DFT results

We ran DFT-PBE on ordered Sn0.5Ge0.5O2 (space group Pmn21) and found that its longest distance from Ge to its first shell of neighbours is 1.982 Å.
We ran PW91 on intermetallic ZrCo4Al8 (space group I4/mmm) and found that its density of states within about 0.4 eV of the Fermi level is 0.653 states/eV per atom.
When Co2PtNiSi4 (space group Pm) (-3% biaxial strain in the (001) plane) is calculated with MACE-MPA-0 (machine-learned potential), the volume is 12.4 Å³ per atom.
When scandium niobate (space group P-4m2) is calculated with DFT-r2SCAN (remark: doubtful), the mean electron mass is 0.68 electron masses.
When TaMoGeSi3 (space group Amm2) is calculated with DFT-PBEsol, the lattice constant a is 4.603 Å, the lattice constant b is 4.606 Å, the lattice constant c is 8.053 Å, the density is 8.438 g/cm³, the mean distance to the nearest neighbour is 2.651 Å and the shortest distance from Mo to its first shell of neighbours is 2.652 Å.
We ran DFT-PBE on FePd3Pb2Sb2 (iron palladium lead antimonide) (space group Cmc21) and found that its lattice constant a is 8.242 Å, its lattice constant b is 7.044 Å and its lattice constant c is 11.62 Å.
We ran DFT-PBEsol on ReCoGe2 (space group P21) and found that its density is 12.00 g/cm³, its mean distance to the nearest neighbour is 2.389 Å, its lattice constant a is 4.798 Å, its lattice constant b is 4.681 Å, its lattice constant c is 4.813 Å and its β of the conventional cell is 91.23 °.
We ran DFT-PBEsol on In4GeO8 (space group C2/m) and found that its calculated smallest direct gap is 1.302 eV.
We ran DFT-PBEsol on intermetallic CuCoNi2Al4 (space group Pmmm) (uniaxial [010] strain of -2%) and found that its volume is 11.8 Å³ per atom.
When intermetallic CoAu3 (space group Pm-3m) is calculated with DFT-PBEsol (remark: not the ground state), the energy of formation is 0.26 eV per atom.
When Hf2S (space group P63/mmc) (-2.4% biaxial strain in the (0001) plane) is calculated with DFT-PBE, the volume is 18.9 Å³ per atom.
Experiment gives Ni2CuSn (Fm-3m) at ambient pressure a volume of 13.05 Å³/atom (diffraction). When intermetallic Ni2CuSn (space group F-43m) (P = 3 GPa) is calculated with DFT (LDA), the volume is 12.3 Å³ per atom.
When Ta3Mo2CrN6 (tantalum molybdenum chromium nitride) (space group C2/m) is calculated with PET-OMat-S (machine-learned potential), the volume is 10.2 Å³ per atom.
Measurements on unstrained BN (P-6m2) find an optical gap of 6.04 eV (deep-UV cryogenic micro-photoluminescence of the exciton). We ran GLLB-SC on boron nitride (space group P-6m2) ((0001) plane strained biaxially by +1.5%) and found that its calculated band gap is 7.15 eV.
When Rb2S3 (Cmc21) is measured, the volume is 30.28 Å³/atom (diffraction). When rubidium trisulfide (space group Cmc21) is calculated with DFT-PBE, the volume is 31.0 Å³ per atom.
When Pb5Ge7 (lead germanide) (space group C2) (fixed Sn5Ge7 cell) is calculated with DFT-r2SCAN, the density of states within about 0.4 eV of the Fermi level is 0.447 states/eV per atom.
When Li4Ru3NiO8 (space group R-3m) is calculated with DFT-PBEsol, the net moment is 0.37 μB per atom.
We ran PBE+U on a two-dimensional structure of CuNiO4 (copper nickel oxide) (+1% equibiaxial in-plane strain) and found that its density of states within about 0.2 eV of the Fermi level is 0.325 states/eV per atom, its spin polarisation near the Fermi level is 87.26 % and its largest spin moment on one atom is 0.478 μB.
We ran DFT-PBE on Ca3Mn4Si4 (calcium manganese silicide) (space group I-43m) and found that its net moment is 0.68 μB per atom.
When ScSnGeSbSe5 (space group P3m1) ((0001) plane strained biaxially by +1%) is calculated with DFT-r2SCAN, the calculated band gap is 0.74 eV.
When ordered ZnSn0.5Ge0.5O3 (space group R3) (P = 4 GPa) is calculated with DFT-HSE06, the calculated smallest direct gap is 3.971 eV.
Measurements on unstrained Mg2Ge (Fm-3m) find a smallest direct gap of 1.64 eV. When antifluorite magnesium germanide (space group Fm-3m) (fixed Mg2Si cell) is calculated with DFT-PBE (remark: doubtful: the gap is so narrow that the bands may be crossed or inverted), the calculated smallest direct gap is 1.093 eV.
We ran DFT (LDA) on Au2I3 (gold iodide) (space group R-3c) (P = 8 GPa) and found that its density of states within about 0.2 eV of the Fermi level is 0.700 states/eV per atom.
When alpha-titanium (space group P63/mmc) ((0001) plane strained biaxially by -1%) is calculated with DFT-PBEsol (remark: without LO-TO splitting), the top optical phonon is 194 cm⁻¹.